First-principles data

| Compound | Space group | Theory | Remark | Result | experiment |
|---|---|---|---|---|---|
| thallium monotelluride (TlTe) | P6₃/mmc, #194 | r²SCAN+rVV10 | - | average volume per atom 36.9 Å³ per atom | TlTe (I4/mcm): volume 32.37 Å³/atom (diffraction) |
| vanadium(III) oxyfluoride (VOF) | P2₁3, #198 | GGA-PBE | - | E_form -2.44 eV atom⁻¹ | - |
| CrSbO4 | P-421m | r²SCAN+U+rVV10 | - | average volume per atom 10.8 Å³ per atom | - |
| lithium nickel fluoride LiNiF₄ | C2/m, #12 | r²SCAN+U | - | net magnetization 0.00 Bohr magnetons per atom | - |
| wolframite-type MnReO₄ | P2/c, #13 | r²SCAN+rVV10 | - | volumetric mass density 7.67 g/cm³; ΔE vs. competing phases 36 meV per atom; cohesive energy 5.67 eV atom⁻¹; D(EF) 0.31 per eV per atom | - |
| Ba₂PH | R3̄m, #166 | r²SCAN+rVV10 | - | net magnetization 0.00 Bohr magnetons per atom | - |
| InSiI₅ | P2/c, #13 | r²SCAN+rVV10 | - | E_form -0.45 eV atom⁻¹ | - |
| Hf4Ta2O13 | P-1 | HSE | - | calculated band gap 4.96 eV | - |
| gallium hafnium fluoride Ga₂HfF₆ | R3̄, #148 | r²SCAN+rVV10 | - | volumetric mass density 4.82 g/cm³; ΔE vs. competing phases 170 meV per atom; cohesive energy 4.99 eV atom⁻¹ | - |
| thulium silver telluride TmAgTe₂ | P3̄m1, #164 | HSE | 4f levels left out | calculated smallest direct gap 1.87 eV | - |
| cesium copper titanium sulfide CsCu₃TiS₄ | C222, #21 | HSE | - | calculated smallest direct gap 2.47 eV | - |
| cesium hafnium oxide Cs₂Hf₄O₉ | C2/m, #12 | r²SCANh | - | average volume per atom 17.2 Å³ per atom | - |